First-principles data

| crystal | space group | case | experiment | method | remark | result |
|---|---|---|---|---|---|---|
| HfSi4TiZr2 | Pmm2 | at 12 GPa | - | PBEsol | - | density of states within about 0.2 eV of the Fermi level 0.458 states/eV per atom |
| gamma-MoNi3 | - | - | volume = 11.90 Å³/atom (diffraction) | r2SCAN | - | volume 11.6 Å³ per atom |
| ordered Zr0.5Ti0.5O2 | P21 | -1.5% uniaxial strain parallel to [010] | - | LDA | - | longest distance from Zr to its first shell of neighbours 2.200 Å; mean transverse strain 0.723 % |
| KLiSnN2 | P-4m2 | - | - | PBEsol | without LO-TO splitting | top optical phonon 554 cm⁻¹ |
| AgCu2Al | R-3m | at 4 GPa | - | PBEsol | - | density of states within about 0.2 eV of the Fermi level 0.273 states/eV per atom |
| O6PbSnSr2 | I4/m | at 6 GPa | - | r2SCAN | doubtful | mean electron mass 0.30 electron masses |
| AgLaOSe | P3m1 | at the lattice parameters of LaAgOTe | - | HSE06+D3(BJ) | - | theoretical smallest direct gap 0.559 eV |
| IrNiPt2Si4 | Pm | (010) in-plane biaxial strain of +0.5% | - | PBEsol | - | longest distance from Pt to its first shell of neighbours 2.907 Å; strain normal to the (010) plane -0.630 % |
| corundum-type In2O3 | R-3c | (0001) in-plane biaxial strain of +3.6% | - | PBE | doubtful | hole mass (harmonic mean over directions) 2.441 m_e |
| TaMoC2 | P4/mmm | - | - | PW91 | - | density of states within about 0.2 eV of the Fermi level 0.477 states/eV per atom; mean Fermi velocity 6.654 10⁵ m/s |
| W2CoCu | P4/mmm | - | - | AM05 | doubtful: it includes the strain energy of another functional's geometry | energy of formation 0.41 eV per atom |
| AlAs4In5N2 | Pmm2 | - | - | r2SCAN | - | energy of formation -0.24 eV per atom |
| AlGaIn2O6 | Cm | - | - | mBJ | - | theoretical band gap 3.30 eV |
| FeCoNi | I4mm | +1% biaxial strain in the (100) plane | - | PBE | - | volume 11.3 Å³ per atom |
| HfO4Si | F-43m | - | HfO4Si (phase not stated): electronic permittivity = 3.8 | PBE | - | lowest optical phonon at the zone centre (negative if imaginary) 52.38 cm⁻¹; mean electronic relative permittivity 2.233 |
| CoPd2Pt | Cm | - | - | EAM (force field) | - | bulk modulus 245 GPa |